{"compound": "Y2Cu16Al", "space_group": "R3m", "method": "RPBE", "remark": "−0.49 eV and −0.40 eV on other faces", "energy of hydrogen adsorption with the revised Perdew–Burke–Ernzerhof (RPBE) functional [eV]": -0.662}
{"compound": "Na5Y4Si4O16F", "space_group": "I-4", "method": "r2SCAN", "volume [Å^3/atom]": 12.0}
{"compound": "Sc2RuZn3", "space_group": "R-3m", "method": "r2SCAN+rVV10", "net spin moment [Bohr magnetons per atom]": 0.00}
{"compound": "CeBi2O4Se", "space_group": "P4/mmm", "method": "r2SCAN+rVV10", "volume [Å^3/atom]": 16.5}
{"compound": "K3Au3Sb2", "space_group": "R-3m", "method": "r2SCAN", "computed Eg^dir [eV]": 1.35}
{"compound": "GeClF3", "space_group": "Cmc21", "method": "r2SCAN+rVV10", "heat of formation [eV atom⁻¹]": -2.18}
{"compound": "Mg3CdTe4", "space_group": "P-43m", "method": "HSEsol", "computed energy band gap [eV]": 2.69, "experimental value": "Mg3CdTe4 (alloy, F-43m): band gap 2.8 eV (film)"}
{"compound": "Pm2SCl2", "space_group": "R-3m", "method": "rev-vdW-DF2", "remark": "4f moments left out", "net spin moment [Bohr magnetons per atom]": 0.00}
{"compound": "HfRuSi", "space_group": "Ima2", "method": "r2SCAN", "ρ_calc [g/cm³]": 11.00, "E_hull (compound itself excluded from the hull) [meV atom⁻¹]": -105, "cohesive energy Ec [eV atom⁻¹]": 6.77, "electronic DOS g(EF) [per eV per atom]": 0.32}
{"compound": "Zr4CoNi", "space_group": "I422", "method": "r2SCAN", "volume [Å^3/atom]": 18.2}
{"compound": "Tb7CoI12", "space_group": "R-3", "method": "r2SCAN+rVV10", "ρ_calc [g/cm³]": 6.15, "E_hull (compound itself excluded from the hull) [meV atom⁻¹]": -10}
{"compound": "V4SiC2", "space_group": "Cmcm", "system": "compare: mixture", "method": "LDA", "LDA equilibrium volume [Å^3/atom]": 10.43, "LDA formation energy [eV atom⁻¹]": -0.620}
{"compound": "K3BiTe3", "space_group": "P213", "method": "r2SCAN", "heat of formation [eV atom⁻¹]": -0.96}
{"compound": "Lu7Ni2Te2", "space_group": "Imm2", "method": "PBEsol", "volume [Å^3/atom]": 23.5, "experimental value": "volume 24.54 Å³/atom (diffraction)"}
{"compound": "Cs3Co(NO2)6", "space_group": "Fm-3", "method": "r2SCAN+rVV10", "volume [Å^3/atom]": 15.3}
{"compound": "Na3CuO2", "space_group": "P42/mnm", "method": "r2SCAN", "K0 [GPa]": 45}
{"compound": "Cr(SO4)F", "space_group": "C2/c", "method": "r2SCAN+U", "highest magnetic moment on any atom [μB]": 2.39, "spontaneous magnetization [T]": 0.00, "ferromagnetic stabilization energy relative to the lowest competing magnetic order [meV per magnetic atom]": -4}
{"compound": "CoTaTe3", "space_group": "P21/m", "method": "r2SCAN", "remark": "the magnetic order is undecided", "highest magnetic moment on any atom [μB]": 1.64, "spontaneous magnetization [T]": 0.00, "abs(P(EF)) [%]": 0.00, "ferromagnetic stabilization energy relative to the lowest competing magnetic order [meV per magnetic atom]": -2}
{"compound": "MgCdO2", "space_group": "R-3m", "method": "HSE06", "remark": "or more", "min[E_CB2(k) − E_CB1(k)] for k near the CBM (HSE06) [eV]": 3}
{"compound": "Nb5Ge", "space_group": "Cmmm", "system": "beryllium in an interstitial position (Be_i)", "method": "r2SCAN", "remark": "in a cell of 12 atoms", "binding energy of a single interstitial Be atom [eV]": -1.54, "excess volume of the cell with one added Be atom over the pristine cell [Å^3]": 14.1}
{"compound": "rock-salt lanthanum monoselenide", "method": "PBEsol", "net spin moment [Bohr magnetons per atom]": 0.00}
{"compound": "BaSr2V2O8", "space_group": "R-3m", "method": "r2SCAN", "net spin moment [Bohr magnetons per atom]": 0.00}
{"compound": "MgTa2N3", "space_group": "P63/mcm", "system": "silicon dissolved at low concentration", "method": "r2SCAN", "E_sol(Si_N) [eV]": 4.88, "solution energy of Si on the N site at saturation [eV]": 5.92, "relaxation volume of Si on the N site [Å^3]": 13.7}
{"compound": "InSn2Te3", "space_group": "P-3m1", "method": "r2SCAN", "K0 [GPa]": 44}
{"compound": "KLiSi2O5", "space_group": "P21", "method": "HSE06", "computed energy band gap [eV]": 6.64}
{"compound": "Nb4Re", "space_group": "R-3m", "system": "(01-18) face", "method": "r2SCAN", "surface energy per unit area [J/m^2]": 2.69}
{"compound": "SnGe11N16", "space_group": "Pm", "system": "(10-2) face", "method": "r2SCAN", "remark": "may be polar", "surface energy per unit area [J/m^2]": 1.65}
{"compound": "Mn3Ga2Si3O12 garnet", "system": "neutral oxygen vacancy (VO), O-rich", "method": "r2SCAN+U", "formation energy E_f [eV]": 5.95}
{"compound": "Fe7InN2", "space_group": "Fm-3m", "system": "carbon in an interstitial position (C_i)", "method": "r2SCAN", "binding energy of a single interstitial C atom [eV]": -2.09, "excess volume of the cell with one added C atom over the pristine cell [Å^3]": 2.4, "net cell magnetic moment change ΔM for one added C atom [μB]": -2.74}
{"compound": "C40 titanium disilicide", "system": "(10-10) face", "method": "PBEsol", "surface energy per unit area [J/m^2]": 2.11}
{"compound": "wurtzite-stannite Cu2CdGeS4", "space_group": "Pmn21", "system": "neutral Cu vacancy, Cu-rich", "method": "r2SCAN", "formation energy E_f [eV]": 0.57}
{"compound": "La2FeSn4", "space_group": "Amm2", "system": "(001) face", "method": "RPBE", "energy of nitrogen adsorption with the revised Perdew–Burke–Ernzerhof (RPBE) functional [eV]": -0.34}